compound, symmetry, system, theory, remark, result, measured
BSiPN4, R3, "neutral N monovacancy (3-fold site), 56-atom supercell", DD-r2SCANH, -, calculated maximum gap around the Fermi energy 3.307 eV; calculated occupied-unoccupied gap 3.307 eV; net magnetic moment of the simulation cell (spin only) 1 μ_B; largest local magnetic moment (spin contribution) 0.123 μ_B, -
ScVO3, Pnma, -, LC-ωPBE, doubtful, calculated maximum gap around the Fermi energy 8.394 eV, -
Tl2FrF7, Cmmm, "neutral Tl monovacancy, 30-atom supercell", HSE06, -, calculated maximum gap around the Fermi energy 1.711 eV; calculated occupied-unoccupied gap 1.570 eV; net magnetic moment of the simulation cell (spin only) 3 μ_B; largest local magnetic moment (spin contribution) 0.834 μ_B, -
Cd3PbSe3Te, Pmm2, "neutral Se monovacancy (next to 3 Cd and 1 Pb), 32-atom supercell", HSE06, -, calculated maximum gap around the Fermi energy 1.536 eV; calculated occupied-unoccupied gap 1.536 eV, -
triclinic CaGe2O5, -, "Ge-site Re (site 1 of 3), substitution level 1/8", GW (G₀W₀@r2SCAN), -, calculated maximum gap around the Fermi energy 2.795 eV; calculated occupied-unoccupied gap 2.795 eV, -
In2Al3PAs4, I-4m2, "Sb substituting for As (site 1 of 2), 1 in 12", EV93, -, calculated maximum gap around the Fermi energy 1.377 eV; calculated occupied-unoccupied gap 1.377 eV, -
Ca2SnO4, Pbam, "Ba substituting for Ca, 1 in 8", DD-RSH-CAM, -, calculated maximum gap around the Fermi energy 5.787 eV; calculated occupied-unoccupied gap 5.787 eV, undoped Ca2SnO4 (Pbam): band gap 5.05 eV
Zn4Mg3S5Se2, R3m, -, HSE12, -, calculated maximum gap around the Fermi energy 3.315 eV; calculated occupied-unoccupied gap 3.315 eV, -
rutile (TiO2), -, "Ti-site Cr, substitution level 1/8", HSE06, -, calculated maximum gap around the Fermi energy 1.960 eV; calculated occupied-unoccupied gap 1.960 eV; net magnetic moment of the simulation cell (spin only) 2 μ_B; largest local magnetic moment (spin contribution) 1.714 μ_B, "undoped TiO2 (rutile, P42/mnm): band gap 3.01 eV"
tetragonal scheelite BiVO4, I41/a, "As substituting for Bi, 1 in 4", RS-DDH, -, calculated maximum gap around the Fermi energy 3.661 eV; calculated occupied-unoccupied gap 3.661 eV, -
LiIO3, P3, "neutral Li vacancy, 30-atom cell", PBEsol, -, calculated maximum gap around the Fermi energy 3.032 eV; calculated occupied-unoccupied gap 0.000 eV, undoped LiIO3 (P63): band gap 4.0 eV (room-temperature experimental gap)
Bi2Ba2S5, C2/m, -, HSE06, -, calculated maximum gap around the Fermi energy 2.004 eV; calculated occupied-unoccupied gap 2.004 eV, -
NbTaSc2O8, P2, -, HSEsol, -, calculated maximum gap around the Fermi energy 5.265 eV; calculated occupied-unoccupied gap 5.265 eV, -
graţianite (Bi2MnS4), -, "neutral Bi monovacancy (7-fold site), 28-atom supercell", HSE06, not the ground state, calculated maximum gap around the Fermi energy 0.749 eV; calculated occupied-unoccupied gap 0.058 eV; net magnetic moment of the simulation cell (spin only) 17 μ_B; largest local magnetic moment (spin contribution) 4.531 μ_B, -
Ga3P2As, Pmn21, "As-site Sb, substitution level 1/4", PBEsol0, -, calculated maximum gap around the Fermi energy 2.255 eV; calculated occupied-unoccupied gap 2.255 eV, -
CaKClBr2, Cmcm, "K-site Rb, substitution level 1/6", PBEsol, -, calculated maximum gap around the Fermi energy 4.558 eV; calculated occupied-unoccupied gap 4.558 eV, -
Al5P4Sb, I-4, "P-site C, substitution level 1/16", PBEsol, -, calculated maximum gap around the Fermi energy 1.153 eV; calculated occupied-unoccupied gap 0.000 eV, -
AlGa4ScN6, P3m1, -, DD-RSH-CAM, -, calculated maximum gap around the Fermi energy 3.995 eV; calculated occupied-unoccupied gap 3.995 eV, -
chalcopyrite CdSiAs2, -, -, TASK, -, calculated maximum gap around the Fermi energy 1.767 eV; calculated occupied-unoccupied gap 1.767 eV, "band gap 1.55 eV (chalcopyrite, at Γ)"
6H-ZnS, P63mc, "B substituting for Zn (site 2 of 3), 1 in 18", PBE0, "doubtful: the k-mesh, or the interpolation on it, may be too coarse", calculated maximum gap around the Fermi energy 2.595 eV; calculated occupied-unoccupied gap 0.000 eV, "undoped ZnS (6H, P63mc): band gap 3.84 eV"
BeRbCl3, Cmc21, "neutral H interstitial, 30-atom supercell", HSE06, -, calculated maximum gap around the Fermi energy 4.274 eV; calculated occupied-unoccupied gap 4.274 eV; net magnetic moment of the simulation cell (spin only) 1 μ_B; largest local magnetic moment (spin contribution) 0.350 μ_B, -
Ag2TlAlS4, I-4, "Zn substituting for Ag (site 1 of 2), 1 in 8", r²SCAN, -, calculated maximum gap around the Fermi energy 1.543 eV; calculated occupied-unoccupied gap 0.000 eV, -
Al2GaInS6, R3, -, HSE06, -, calculated maximum gap around the Fermi energy 2.637 eV; calculated occupied-unoccupied gap 2.637 eV, -
Ba2CdAsBi, Cmc21, "As-site Si, substitution level 1/6", HSE06, -, calculated maximum gap around the Fermi energy 0.418 eV; calculated occupied-unoccupied gap 0.000 eV, -